compound & space group & system & experiment & theory & remark & result \\
\hline
AgAuSc2O4 & R-3m, No. 166 & - & - & HSE06 & - & calculated band gap 2.61 eV \\
Pt4Cu3Au12 & P6_3/m, No. 176 & - & - & r2SCAN & - & formation energy from the elements 0.02 eV per atom \\
AgAl5S8 & F-43m & - & - & r2SCAN & - & G 37 GPa; Young's modulus 97 GPa \\
Cs2Sc6S9 & P-31m, No. 162 & - & - & r2SCAN & - & surface energy γ of the lowest-energy face in its most stable termination 0.25 J/m² \\
RuBe2H6 & C2/m & neutral Ru vacancy, Ru-rich & - & r2SCAN & - & E_form 2.03 eV \\
PrOs2 & Ama2, No. 40 & (010) face & - & r2SCAN+rVV10 & - & work function 2.77 eV \\
Ti12Tl5C8 & P-6m2, No. 187 & - & - & r2SCAN & - & G 100 GPa; Young's modulus 245 GPa \\
B2AsP & P-4m2 & - & - & r2SCAN+rVV10 & - & incompressibility 157 GPa \\
chalcopyrite magnesium silicon diphosphide & I-42d, No. 122 & - & electronic permittivity = 7.423 (single crystal, in the basal plane, ellipsometry) & r2SCAN & - & clamped-ion permittivity ε_∞ computed with the r2SCAN functional 7.71 \\
SrY9Ga2S8 & P2/m, No. 10 & - & - & PBEsol & - & atomic volume 21.7 Å³/atom \\
Co4Ge3As & Pm, No. 6 & - & - & r2SCAN & - & G 97 GPa; Young's modulus 242 GPa \\
Zr3CN2 & P-3m1, No. 164 & (10-12) face & - & the study of adsorption in HSE06 (starting from r2SCAN's structures) & - & H adsorption energy (HSE06) -0.10 eV; Cl adsorption energy (HSE06) -2.19 eV; hydrogen adsorption energy minus chlorine adsorption energy with the HSE06 hybrid functional 2.09 eV \\
AgGaSi3H2Br3 & P-1, No. 2 & carriers: holes & - & HSE06 & or more & HSE06-calculated hole mass m_h along the highest-mass direction 50 m₀ \\
Ti12SiO4N12 & I-43m, No. 217 & - & - & r2SCAN & - & G 165 GPa; Young's modulus 400 GPa \\
HgZn15Ge15Sb32Po & P-4 & - & - & HSEsol & - & calculated band gap 0.16 eV \\
LaY2Co & Pnma, No. 62 & - & - & r2SCAN & - & calculated density 5.73 g/cm³; cohesive energy per atom 4.27 eV per atom \\